Simulation summary

PW91 run on cubic ordered BeSe0.75S0.25 (P-43m, no. 215) (remark: doubtful: it includes the strain energy of another functional's geometry) finished: energy of mixing from BeSe and BeS in the F-43m structure = 11.25 meV/atom
HSE06@PBE run on InGaPAs (Cm) finished: theoretical smallest direct gap = 1.188 eV
HSE06 run on α-quartz SiO2 finished: theoretical smallest direct gap = 8.001 eV; vs measured: SiO2 (P42/mnm): optical gap 8.75 eV (single crystal, 290 K, optical absorption threshold)
PBE+D3(BJ) run on Li2ClBr (P4/mmm) finished: theoretical band gap = 5.81 eV
r²SCAN run on Mg3CdF8 (P2/m) finished: volume = 11.8 Å³/atom
r²SCAN run on In3GaP2As2 (Pm) finished: bulk modulus = 65 GPa
HSE06 run on InAlGa2O6 (R3) (remark: doubtful: it includes the strain energy of another functional's geometry) finished: energy of mixing from InAl3O6 and InGa3O6 in the R3 structure = 2.012 meV/atom
PBEsol run on orthorhombic ordered Ge0.5Si0.5O2 (C2221, no. 20) finished: static dielectric constant = 4.8
r²SCAN run on tetragonal TaNb2C3(0 0 1) surface (I4/mmm, no. 139), slab thickness = 20.2 Å (remark: doubtful: it includes the strain energy of another functional's geometry) finished: surface energy = 1.52 J/m2
PBE run on rock-salt NaH(1 1 0) surface, slab thickness = 3.4 Å finished: theoretical band gap = 2.86 eV
PET-OMat-S (machine-learned potential) run on wurtzite AlP (P63mc), Si substituting for P, 1 in 18 finished: substitution energy = 2.29 eV
revPBE run on rhombohedral CoAl(10-10) surface (R-3m, no. 166), slab thickness = 6.2 Å finished: net magnetic moment = 0.37 μB/atom
r²SCAN run on tetragonal CsKNb2O6 (P4/mmm, no. 123) finished: lattice constant a = 5.744 Å, lattice constant c = 4.054 Å, density = 5.634 g/cm³, mean distance to the nearest neighbour = 2.194 Å, mean distance from Cs to its 12 nearest neighbours = 2.893 Å
PBE run on monoclinic Ga6PAs5 (Cm, no. 8) finished: lattice constant a = 6.987 Å, lattice constant b = 12.10 Å, lattice constant c = 6.987 Å, density = 4.912 g/cm³, mean distance to the nearest neighbour = 2.445 Å, β of the conventional cell = 109.4 °
LDA run on BaZrGe2 (Pmn21), (100) surface, 5.8 Å film finished: surface energy = 0.82 J/m2
SevenNet-l3i5 (machine-learned potential) run on triclinic ordered CdS0.5Se0.5 (P1, no. 1), As incorporated on the S sublattice (site 1 of 3), 1 in every 6 substituted finished: substitution energy = 1.58 eV
PBEsol run on monoclinic SnPtS4 (P2/m, no. 10) finished: hole mass (harmonic mean over directions) = 0.467 m_e
PBE run on Mn (Fm-3m), Co substituting for Mn, 1 in 27 (remark: doubtful: it includes the strain energy of another functional's geometry) finished: substitution energy = 0.05 eV
PBEsol run on cubic CsRbSb2O6 (Fm-3m, no. 225) finished: shear modulus (Hill average) = 100.5 GPa, Young's modulus (Hill average) = 239.1 GPa, highest zone-centre vibration of the computed cell = 668.4 cm⁻¹, energy of mixing from CsSbO3 and RbSbO3 in the Pm-3m structure = 6.937 meV/atom, Poisson's ratio (Hill average) = 0.189, longitudinal speed of sound in a polycrystal = 6.219 km/s
r²SCAN+rVV10 run on orthorhombic Sb2Se3 (Pnma, no. 62), ultrathin sheet, thickness of 2 layers finished: ionization energy = 5.15 eV; vs measured: Sb2Se3 (orthorhombic, Pbnm setting, Pnma): ionisation energy 5.13 eV ((100) face, XPS valence band edge and secondary electron cut-off)
HSE06@PBE run on rhombohedral YInGa2O6 (R3, no. 146), neutral In on the Y site, 40-atom simulation cell finished: theoretical widest gap near the Fermi level = 3.393 eV, theoretical gap between filled and empty levels = 3.393 eV
r²SCAN run on tetragonal Ti4CN3 (P4/mmm, no. 123) finished: density of states within about 0.2 eV of the Fermi level = 0.374 states/eV per atom
r²SCAN run on monoclinic SnGeSi2O8 (Pm, no. 6) finished: volume = 9.2 Å³/atom
PBEsol run on orthorhombic TiWTa4Al18 (Cmmm, no. 65) finished: density = 6.468 g/cm³, mean distance to the nearest neighbour = 2.686 Å, lattice constant a = 8.471 Å, lattice constant b = 16.18 Å, lattice constant c = 5.398 Å, mean distance from Ti to its 12 nearest neighbours = 2.789 Å
PBE0@PBE run on 1T-HfSe2 (P-3m1, no. 164), ultrathin sheet, thickness of 4 layers finished: theoretical smallest direct gap = 3.019 eV; vs measured: bulk HfSe2 (1T, P-3m1): smallest direct gap 2.02 eV (reflectivity)
SCAN run on TaNbN2 (Amm2) finished: theoretical band gap = 0.00 eV
HSE06@PBE run on layered hexagonal AlN(0001) surface, slab thickness = 6.3 Å finished: theoretical smallest direct gap = 4.909 eV; vs measured: AlN (F-43m): smallest direct gap 5.93 eV (film, spectroscopic ellipsometry)
PBE run on zinc-blende ZrC, neutral Zr monovacancy, 32-atom simulation cell (remark: doubtful: the moment doesn't fit the electron count, so bands are partly filled on this k-mesh) finished: net spin moment of the cell = 2.109 μB, largest spin moment on one atom = 0.152 μB
SevenNet-l3i5 (machine-learned potential) run on trigonal GaAl2As2Sb (P3m1, no. 156), neutral Ga on the Al site (next to 1 As and 3 Sb), vs. pure elements, 24 atoms/cell finished: formation energy = 0.11 eV
HSE06@PBE run on corundum-type In2O3(0001) surface (R-3c, no. 167), slab thickness = 4.9 Å finished: ionization energy = 6.68 eV; vs measured: In2O3 (Ia-3): ionisation energy 8.15 eV
PBE run on trigonal ordered Ge1.5Si1.5C (P3m1, no. 156), neutral Si monovacancy (site 1 of 3), 32-atom simulation cell finished: density of states within about 0.4 eV of the Fermi level = 0.188 states/eV per atom
PBE run on tetragonal LaCuOS(1 0 0) surface (P4/nmm, no. 129), slab thickness = 8.0 Å finished: ionization energy = 3.98 eV